When ZnIn2O4 in R3m is calculated with r2SCAN+D3(BJ), the ρ_calc is 6.583 g/cm^3, the average distance from each atom to its closest neighbor is 2.050 Å, the lattice parameter a is 3.467 Å, the lattice parameter c is 26.10 Å and the avg. 1NN shell distance (O site) is 2.119 Å.

We ran DFT-r2SCAN on Ti3Mn3IrRh2Sn3 in Imm2 and found that its ρ_calc is 9.965 g/cm^3, its average distance from each atom to its closest neighbor is 2.661 Å, its lattice parameter a is 4.370 Å, its lattice parameter b is 13.11 Å, its lattice parameter c is 6.180 Å and its mean Rh–neighbor distance (8 nearest neighbors) is 2.674 Å.

When cubic ErMnFe4 in F-43m, #216 is calculated with DFT-PBEsol, the ρ_calc is 9.386 g/cm^3, the average distance from each atom to its closest neighbor is 2.533 Å, the lattice parameter a is 6.806 Å and the mean Fe-site bond distance (CN = 6) is 2.406 Å.

Experimentally, KScO2 (α-NaFeO2 type, R-3m) has a density of 3.46 g/cm³ (powder). When KScO2 in P4/nmm is calculated with DFT-r2SCAN, the ρ_calc is 2.898 g/cm^3, the average distance from each atom to its closest neighbor is 2.138 Å, the lattice parameter a is 3.956 Å, the lattice parameter c is 8.498 Å and the mean K-site bond distance (CN = 5) is 2.808 Å.

We ran DFT-r2SCAN on FrAu2CuSe2 in C2/m and found that its ρ_calc is 7.160 g/cm^3, its average distance from each atom to its closest neighbor is 2.586 Å, its lattice parameter a is 9.229 Å, its lattice parameter b is 6.535 Å, its lattice parameter c is 6.483 Å and its conventional-cell β is 95.93 deg.

As measured, LiBeAs (ZrSiS type, P4/nmm) has a density of 3.41 g/cm³ (single crystal). We ran DFT-r2SCAN on hexagonal LiBeAs in P6_3/mmc, #194 and found that its ρ_calc is 3.868 g/cm^3, its average distance from each atom to its closest neighbor is 2.472 Å, its lattice parameter a is 4.089 Å, its lattice parameter c is 5.388 Å and its mean Be-site bond distance (CN = 12) is 2.714 Å.

When BeZnIBr3 in P1 is calculated with HSE06+D3, the ρ_calc is 3.699 g/cm^3, the average distance from each atom to its closest neighbor is 2.275 Å, the lattice parameter a is 5.859 Å, the lattice parameter b is 6.085 Å, the lattice parameter c is 6.843 Å and the mean I–neighbor distance (2 nearest neighbors) is 2.515 Å.

We ran DFT-r2SCAN on Pd3Ni3Cu2AuIn3 in P-1 and found that its ρ_calc is 11.01 g/cm^3, its average distance from each atom to its closest neighbor is 2.663 Å, its lattice parameter a is 5.417 Å, its lattice parameter b is 5.464 Å, its lattice parameter c is 6.724 Å and its mean Au–neighbor distance (12 nearest neighbors) is 2.772 Å.

When cubic Ba2InPO6 in Fm-3m, #225 (+1.5% biaxial strain in the (001) plane) is calculated with DFT-HSE06, the ρ_calc is 6.893 g/cm^3, the average distance from each atom to its closest neighbor is 2.003 Å, the minimum first-shell distance around Ba is 2.799 Å, the distance from Ba to its farthest first-shell neighbor is 2.835 Å and the out-of-plane strain ε⊥ for the (001) orientation is -1.260 %.

We ran DFT-r2SCAN on orthorhombic CuGe2Sb3 in Imm2, #44 and found that its ρ_calc is 5.729 g/cm^3, its average distance from each atom to its closest neighbor is 2.561 Å, its lattice parameter a is 4.287 Å, its lattice parameter b is 12.82 Å, its lattice parameter c is 6.055 Å and its mean Sb-site bond distance (CN = 4) is 2.625 Å.

As measured, NaN3 (C2/m) has a = 6.211, b = 3.658, c = 5.323 Å (on the paper's own axes). As measured, NaN3 (F5_1, trigonal, R-3m) has a density of 1.846 g/cm³. We ran DFT-r2SCAN on monoclinic sodium azide (NaN3) in C2/m, #12 and found that its ρ_calc is 1.957 g/cm^3, its average distance from each atom to its closest neighbor is 1.493 Å, its lattice parameter a is 6.085 Å, its lattice parameter b is 3.629 Å, its lattice parameter c is 5.176 Å and its conventional-cell β is 105.1 deg.

When rhombohedral CsGaC2S6 in R-3, #148 is calculated with DFT-r2SCAN, the ρ_calc is 2.776 g/cm^3, the average distance from each atom to its closest neighbor is 1.970 Å, the lattice parameter a is 5.829 Å, the lattice parameter c is 25.55 Å and the mean Ga-site bond distance (CN = 6) is 2.490 Å.